Computed values

HgZnSn2As4 (No. 82); PBEsol (remark: without LO-TO splitting); highest zone-center phonon frequency: 229 cm-1
IrPtGe (F-43m); HSE06 (remark: without LO-TO splitting); highest zone-center phonon frequency: 247 cm-1
MnAlF5 (No. 71), +1.6% isotropic strain within the (100) plane; r2SCAN (remark: without LO-TO splitting); highest zone-center phonon frequency: 709 cm-1
ZrSe2I2 (No. 12), +2% isotropic strain within the (001) plane; r²SCAN+D3(BJ) (remark: without LO-TO splitting); highest zone-center phonon frequency: 320 cm-1
zinc-blende InP (F-43m), +2% biaxial strain in the (110) plane; Vashishta (force field) (remark: without LO-TO splitting); highest zone-center phonon frequency: 305 cm-1; vs measured: unstrained InP (zinc blende (B3), F-43m): highest zone-centre phonon 306.9 cm⁻¹ (confocal micro-Raman)
Pb3In2O5Se (No. 123); r2SCAN (remark: without LO-TO splitting); highest zone-center phonon frequency: 678 cm-1
AuS2Br (No. 20); r²SCAN+D3(BJ) (remark: without LO-TO splitting); highest zone-center phonon frequency: 640 cm-1
dibarium germanate (No. 139); PBEsol (remark: without LO-TO splitting); highest zone-center phonon frequency: 520 cm-1
CuInGa4Se8 (No. 111); PET-OMAD-S (machine-learned potential) (remark: without LO-TO splitting); highest zone-center phonon frequency: 275 cm-1
Mg2GeO4 (Imma), at 4 GPa; r2SCAN (remark: without LO-TO splitting); highest zone-center phonon frequency: 820 cm-1; vs measured: Mg2GeO4 (Fd-3m) at ambient pressure: highest zone-centre phonon 777 cm⁻¹ (powder, Raman)
Cs3RbAg2Bi2 (No. 6); HSE06 (remark: without LO-TO splitting); highest zone-center phonon frequency: 159 cm-1
LuSi2NbO8 (No. 82); r2SCAN (remark: without LO-TO splitting); highest zone-center phonon frequency: 882 cm-1
SnGe3 (No. 166), +3% strain along [11-20], no Poisson relaxation; SevenNet-l3i5 (machine-learned potential) (remark: without LO-TO splitting); highest zone-center phonon frequency: 220 cm-1
RuCuBi2O6 (No. 146), at p = 2 GPa; PET-OMat-S (machine-learned potential) (remark: not the ground state; without LO-TO splitting); highest zone-center phonon frequency: 576 cm-1
KAg3Se2 (No. 164); PBEsol (remark: without LO-TO splitting); highest zone-center phonon frequency: 272 cm-1
InB2N3 (P3m1); SevenNet-l3i5 (machine-learned potential) (remark: without LO-TO splitting); highest zone-center phonon frequency: 1212 cm-1
Cd7STe6 (No. 166); PBEsol (remark: without LO-TO splitting); highest zone-center phonon frequency: 179 cm-1
SrCaMgAsSb (No. 36); r2SCAN (remark: without LO-TO splitting); highest zone-center phonon frequency: 272 cm-1
CdCu2SnTe3Se (Cm); SevenNet-0 (machine-learned potential) (remark: without LO-TO splitting); highest zone-center phonon frequency: 175 cm-1
Cr2WRh9 (No. 164); r2SCAN (remark: without LO-TO splitting); highest zone-center phonon frequency: 258 cm-1
PdNiGe (P4/nmm), +1.5% biaxial strain in the (110) plane, other dimensions held; HSE06 (remark: without LO-TO splitting); highest zone-center phonon frequency: 288 cm-1
chromium disilicide (No. 181); r2SCAN (remark: without LO-TO splitting); highest zone-center phonon frequency: 492 cm-1; vs measured: highest zone-centre phonon 456 cm⁻¹ (single crystal, 295 K, circularly polarised Raman)
LaAlIn2O6 (No. 148); PBEsol (remark: without LO-TO splitting); highest zone-center phonon frequency: 594 cm-1
MgNb2O5 (No. 63), with the lattice vectors of MgTi2O5; r2SCAN (remark: without LO-TO splitting); highest zone-center phonon frequency: 937 cm-1
Si6GeCSn4 (No. 5); PET-MAD-S 1.6 (machine-learned potential) (remark: without LO-TO splitting); highest zone-center phonon frequency: 593 cm-1
HgRh2NiC (No. 123); r2SCAN (remark: without LO-TO splitting); highest zone-center phonon frequency: 411 cm-1
osmium tetraoxide (No. 121), at p = 8 GPa; HSE06+D3 (remark: without LO-TO splitting); highest zone-center phonon frequency: 1082 cm-1
InBi (P4/nmm), +1.6% biaxial strain in the (001) plane; PBEsol (remark: without LO-TO splitting); highest zone-center phonon frequency: 112 cm-1
Pt3AuInSn (No. 156); SevenNet-l3i5 (machine-learned potential) (remark: without LO-TO splitting); highest zone-center phonon frequency: 155 cm-1
TiPtAuLi (No. 119); PBEsol (remark: without LO-TO splitting); highest zone-center phonon frequency: 405 cm-1
Cd6HfO8 (No. 225); r2SCAN (remark: without LO-TO splitting); highest zone-center phonon frequency: 599 cm-1
NiV (No. 221); PET-OMat-S (machine-learned potential) (remark: without LO-TO splitting); highest zone-center phonon frequency: 179 cm-1